Computed values

orthorhombic VIr, -1.2% uniaxial strain along [010] by HSE06 hybrid DFT -> V/N 13.4 Å^3/atom; vs experiment: unstrained VIr (Cmmm): volume = 13.67 Å³/atom (diffraction)
tetragonal LiVN2 (space group I-42d, tetragonal) by HSE06 hybrid DFT -> V/N 11.1 Å^3/atom
rhombohedral Ge5S4Se (space group R-3m, rhombohedral) by vdW-DF-cx -> V/N 20.0 Å^3/atom
monoclinic MoTiSiGe3 (space group C2, monoclinic), -0.75% biaxial strain in the (010) plane by PET-MAD-S 1.6 (machine-learned potential) -> V/N 14.6 Å^3/atom
monoclinic In2Ga2P2SbAs (space group P2, monoclinic) by r2SCAN meta-GGA -> V/N 25.7 Å^3/atom
monoclinic ZrSn2Se6 (space group C2/m, monoclinic) by rVV10 -> V/N 26.9 Å^3/atom
rhombohedral Sr3GeN3 (space group R-3, rhombohedral) by optB88-vdW -> V/N 19.2 Å^3/atom
rhombohedral Sb6WO12 (space group R-3, rhombohedral) by r²SCAN+D3(BJ) -> V/N 15.9 Å^3/atom
C40 TaSi2 (space group P6222), at 10 GPa by HSE06 hybrid DFT -> V/N 13.7 Å^3/atom; vs experiment: TaSi2 (P6422) at ambient pressure: volume = 14.47 Å³/atom (diffraction)
orthorhombic LaIrPt (space group Imma, orthorhombic) by HSE06 hybrid DFT -> V/N 19.2 Å^3/atom
monoclinic AgHgBi2As2 (space group Pm, monoclinic) by r2SCAN meta-GGA -> V/N 25.9 Å^3/atom
monoclinic Cd2HgIn3Sb3S3 (space group Cm, monoclinic) by r2SCAN meta-GGA -> V/N 30.7 Å^3/atom
BaSr2MgO (space group P4/mmm) by HSE06 hybrid DFT -> V/N 31.8 Å^3/atom
monoclinic LiHIBr (space group Cm, monoclinic) by PET-OMat-S (machine-learned potential) -> V/N 28.1 Å^3/atom
beta-lithium antimonide by PET-OMAD-S (machine-learned potential) -> V/N 17.0 Å^3/atom; vs experiment: volume = 17.75 Å³/atom (diffraction)
rhombohedral LuOH (space group R-3m, rhombohedral) by GGA-PBEsol -> V/N 11.5 Å^3/atom
trigonal Ga2Al4N3As3 (space group P3m1, trigonal) by HSE06 hybrid DFT -> V/N 16.2 Å^3/atom
B3P2Sb (space group P3m1) by GGA-PBEsol -> V/N 13.6 Å^3/atom
monoclinic SbN (antimony nitride) (space group C2/m, monoclinic) by rev-vdW-DF2 (remark: doubtful) -> V/N 31.2 Å^3/atom
hexagonal NiSn (space group P63/mmc, hexagonal), +1.5% uniaxial strain along [0001] by PET-MAD-S 1.6 (machine-learned potential) -> V/N 17.0 Å^3/atom; vs experiment: unstrained NiSn (P63/mmc): volume = 18.18 Å³/atom (diffraction)
orthorhombic Ga2SSe2 (space group Imm2, orthorhombic), -1% biaxial strain in the (001) plane by PET-OMat-S (machine-learned potential) -> V/N 25.1 Å^3/atom
rhombohedral Y2ZnCo3 (space group R-3m, rhombohedral) by GGA-PBEsol -> V/N 15.2 Å^3/atom
B2NP (space group Pmn21) by PET-OMAD-S (machine-learned potential) -> V/N 8.5 Å^3/atom
hexagonal Na3Ca3P2Sb (space group P-62m, hexagonal) by MACE-MPA-0 (machine-learned potential) -> V/N 24.9 Å^3/atom
vacancy-ordered double perovskite Rb2HfCl6 (space group Fm-3m) by HSE06 hybrid DFT -> V/N 30.7 Å^3/atom
tetragonal TiNbAgAl5 (space group P4/mmm, tetragonal) by BEEF-vdW -> V/N 16.6 Å^3/atom
tetragonal WPtAg (space group P4/nmm, tetragonal) by MACE-MPA-0 (machine-learned potential) -> V/N 16.4 Å^3/atom
cubic SrO2 (strontium peroxide) (space group Pa-3, cubic) by r²SCAN+D3(BJ) -> V/N 15.7 Å^3/atom; vs experiment: SrO2 (I4/mmm): volume = 13.76 Å³/atom (diffraction)
cubic HfNbAl4 (space group F-43m, cubic) by SCAN -> V/N 16.3 Å^3/atom
trigonal ZrSnSSe3 (space group P3m1, trigonal), at 1 GPa by rVV10 -> V/N 25.2 Å^3/atom
BaPbCdO2Br2 (space group Cm) by r2SCAN meta-GGA -> V/N 24.8 Å^3/atom
monoclinic Li2CdSiSe3Te (space group Cm, monoclinic) by GGA-PBEsol -> V/N 24.8 Å^3/atom